Task: estimate the DFT (r2SCAN) result for the 197Au Mössbauer parameters of AuSi3SrY (Fmmm, no. 69).
Answer: ΔE_Q(Au) 1.80 mm/s, electric field gradient V_zz at Au 17.0 ×10²¹ V/m² and EFG asymmetry parameter η at the Au site 0.04

Task: estimate the r2SCAN + spin-orbit coupling result for Co3Rh3V2 (Pmmm, no. 47).
Answer: V orbital magnetic moment (spin quantization axis along b) -0.019 μB

Q: What does DFT (r2SCAN) give for Nb0.6La0.4O2.1/GaN (remark: a learned potential made the glass)?
A: The gate dielectric density is 5.066 g/cm3 and the ion-clamped dielectric constant of the insulator is 4.184.

Q: What does hybrid DFT (HSE06) give for Si on As's site next to Zn on Ga's site in zinc-blende GaAs (F-43m)?
A: The pair binding energy for Si_As (q = -1) + Zn_Ga (q = -1) + 2 h⁺ → (Si_As–Zn_Ga) (q = 0) (positive = bound) is 0.13 eV, the pair binding energy for Si_As (q = -1) + Zn_Ga (q = -1) + h⁺ → (Si_As–Zn_Ga) (q = -1) (positive = bound) is -0.02 eV and the pair binding energy for Si_As (q = -1) + Zn_Ga (q = -1) → (Si_As–Zn_Ga) (q = -2) (positive = bound) is -0.60 eV.

Task: estimate the HLE17 result for orthorhombic perovskite LaO3Sc (based on the r2SCAN crystal structure).
Answer: computed bandgap 3.58 eV
As measured, it has a band gap of 6.0 eV (onset of optical conductivity).

Task: estimate the r2SCAN + spin-orbit coupling result for Ba2LaS5Sn (Cmc2_1, no. 36) (remark: The undoped crystal's own electrons and holes change the coefficient by 10 μV/K or more up to 10²¹ per cm³ at 300 K, up to 10²¹ at 600 K and up to 10²¹ at 900 K, and the second set's often at heavier doping and lower temperature too. Those values, of which some even have their sign reversed, hang on the overlap, and on giving electrons and holes the same relaxation time. r2SCAN can close a real gap. HSE06 gives these bands no gap).
Answer: S (undoped, τ ∝ 1/DOS, 300 K) 4 μV/K

Task: estimate the r2SCAN+U result for Co3F19Sr5 (Cc, no. 9).
Answer: computed bandgap 2.18 eV

Task: estimate the HSE06 + spin-orbit coupling result for ordered Ge0.4375Si0.5625 (Pm, no. 6).
Answer: undoped thermopower at 900 K with ∇T along the direction of best electrical conduction 63 μV/K

Task: estimate the r2SCAN with HSE06 band edges result for Al on Ge's site in GeSi2O6 (C2/c) (in the growth that favours it most) (remark: further charges may be stable).
Answer: formation energy with the Fermi level at midgap 0.68 eV

Q: What does r2SCAN + spin-orbit coupling give for B6Cr2Sr (Immm, no. 71)?
A: The Cr orbital moment for magnetization along [3 −2 0] is -0.009 μB.

Task: estimate the r2SCAN+rVV10 result for Y3IrTe2 (Immm).
Answer: net magnetization 0.00 μB per atom

Q: What does DFT (r2SCAN) give for the 193Ir Mössbauer parameters of F6IrNi (R-3, no. 148)?
A: The ΔE_Q(Ir) is 6.55 mm/s, the electric field gradient V_zz at Ir is 42.5 ×10²¹ V/m² and the EFG asymmetry parameter η at the Ir site is 0.00.

Task: estimate the DFT (r2SCAN) result for the 197Au Mössbauer parameters of AuLa6Pd (I4/mmm, no. 139).
Answer: ΔE_Q(Au) -0.49 mm/s, electric field gradient V_zz at Au -4.66 ×10²¹ V/m² and EFG asymmetry parameter η at the Au site 0.00

Q: What does r2SCAN+rVV10 give for Cl6HgIrTl (P312, no. 149)?
A: The electric field gradient V_zz at Ir is -0.27 ×10²¹ V/m², the EFG asymmetry parameter η at the Ir site is 0.00, the Ir quadrupolar coupling magnitude is 5.37 MHz and the highest ν_NQR(Ir) is 2.69 MHz.

Q: What does r2SCAN + spin-orbit coupling give for Mn2NRu (R3m, no. 160)?
A: The Ru orbital magnetic moment (spin quantization axis along [1 0.50 −0.03]) is 0.033 μB, the N orbital magnetic moment (spin quantization axis along [1 0.50 −0.03]) is -0.003 μB, the Ru orbital magnetic moment (spin quantization axis along b) is 0.025 μB and the N orbital magnetic moment (spin quantization axis along b) is 0.001 μB.

Q: What does HSE06 + spin-orbit coupling give for holes in B12H12Rb2 (Fm-3, no. 202) (remark: The holes are so heavy that they may hop rather than move in bands, which the calculation assumes)?
A: The Seebeck coefficient α for a doping density of 1e+18/cm³ at 600 K is 962 μV/K, the Seebeck coefficient α for a doping density of 1e+19/cm³ at 600 K is 764 μV/K, the Seebeck coefficient α for a doping density of 1e+20/cm³ at 600 K is 566 μV/K and the Seebeck coefficient α for a doping density of 1e+21/cm³ at 600 K is 369 μV/K.

Task: estimate the r2SCAN+rVV10 with HSE06 band edges result for ZnPS3/GaS bilayer (remark: this method failed a lab check: barrier for holes).
Answer: VBO (bottom layer relative to the top layer) -0.040 eV

Q: What does r2SCAN + spin-orbit coupling give for CoGaPt2 (P4/mmm, no. 123)?
A: The orbital contribution to the Co magnetic moment with spins oriented along the a axis is 0.054 μB.

Task: estimate the r2SCAN with HSE06 band edges result for aluminum replacing titanium in orthorhombic perovskite BaO3Ti (at the chemical potential limit most favorable to the defect) (remark: further charges may be stable; By its imaginary polar vibration the perfect crystal would distort at 0 K, and these numbers are for the undistorted form).
Answer: formation energy with the Fermi level at midgap 0.55 eV

Task: estimate the DFT (r2SCAN) result for ordered Ba2.5Sr0.5Ag (Immm, no. 71).
Answer: current spin polarization 16 %

Task: estimate the r2SCAN + spin-orbit coupling result for n-type carriers in Sb4Se3 (R-3m, no. 166) (remark: The undoped crystal's own electrons and holes change the coefficient by 10 μV/K or more up to 10²⁰ per cm³ at 300 K, up to 10²⁰ at 600 K and up to 10²⁰ at 900 K, and the second set's often at heavier doping and lower temperature too. Those values, of which some even have their sign reversed, hang on the overlap, and on giving electrons and holes the same relaxation time. r2SCAN can close a real gap. HSE06 gives these bands no gap).
Answer: peak relaxation-time-normalized power factor at 300 K 12 ×10¹⁰ W/(m K² s), peak relaxation-time-normalized power factor at 600 K 25 ×10¹⁰ W/(m K² s) and peak relaxation-time-normalized power factor at 900 K 32 ×10¹⁰ W/(m K² s)

Q: What does r2SCAN + spin-orbit coupling give for CuNi (Pnma, no. 62)?
A: The MAE/V is 0.13 MJ/m³, the magnetocrystalline anisotropy energy is 0.018 meV per magnetic atom, the anisotropy field is 1.2 T, the magnetic hardness parameter κ is 1.49 and the upper limit of the energy product is 15 kJ/m³.

Task: estimate the r2SCAN + spin-orbit coupling result for holes in Cd2Hg2Te5Zn (I-4m2, no. 119) (remark: The undoped crystal's own electrons and holes change the coefficient by 10 μV/K or more up to 10¹⁹ per cm³ at 600 K and up to 10¹⁹ at 900 K, and the second set's often at heavier doping and lower temperature too. Those values, of which some even have their sign reversed, hang on the gap, and on giving electrons and holes the same relaxation time. r2SCAN usually makes a gap too narrow. HSE06 gives these bands a gap of 0.60 eV).
Answer: maximum S²σ/τ at 600 K for abs(S) ≥ 100 μV/K 11 ×10¹⁰ W/(m K² s)

Q: What does r2SCAN + spin-orbit coupling give for BCaN3Sr2 (P4/mmm, no. 123)?
A: The S (undoped, τ ∝ 1/DOS, 600 K) is -1001 μV/K.

Task: estimate the r2SCAN+rVV10 result for Ba6Au2Ga (Fmmm).
Answer: orbital-resolved DOS at E_F for Ba 5d (eV⁻¹ per Ba atom) 0.74, orbital-resolved DOS at E_F for Au 5d (eV⁻¹ per Au atom) 0.052, orbital-resolved DOS at E_F for Ga 4s (eV⁻¹ per Ga atom) 0.027 and orbital-resolved DOS at E_F for Ga 4p (eV⁻¹ per Ga atom) 0.60

Q: What does DFT (r2SCAN) give for the 197Au Mössbauer parameters of AuGa2GeSr (Imm2, no. 44)?
A: The ΔE_Q(Au) is -0.79 mm/s, the electric field gradient V_zz at Au is -6.63 ×10²¹ V/m² and the EFG asymmetry parameter η at the Au site is 0.87.

Task: estimate the DFT (r2SCAN) result for the 193Ir Mössbauer parameters of Ir2RuSc4Sn (R-3m, no. 166).
Answer: ΔE_Q(Ir) -0.28 mm/s, electric field gradient V_zz at Ir -1.81 ×10²¹ V/m² and EFG asymmetry parameter η at the Ir site 0.00

Task: estimate the DFT (r2SCAN) result for a Co2Si/Si(100) Schottky junction, with segregated As.
Answer: interface energy 0.56 J/m^2

Q: What does DD-RSH-CAM give for the antimony self-interstitial in FO2Sb (Cc, no. 9)?
A: The transition level ε(+3/+1) measured down from the CBM is 1.05 eV.

Task: estimate the r2SCAN+rVV10 result for CsHgI4In (P2_1/m, no. 11).
Answer: Hg quadrupolar coupling magnitude 30.5 MHz and highest ν_NQR(Hg) 15.5 MHz

Task: estimate the r2SCAN+rVV10 result for Ru(0001)/Sr-terminated SrMoO3(001).
Answer: interfacial distance 3.06 Å

Q: What does DFT (r2SCAN) give for the 197Au Mössbauer parameters of AuMgZn11 (C2/m, no. 12)?
A: The ΔE_Q(Au) is 0.84 mm/s, the electric field gradient V_zz at Au is 7.71 ×10²¹ V/m² and the EFG asymmetry parameter η at the Au site is 0.39.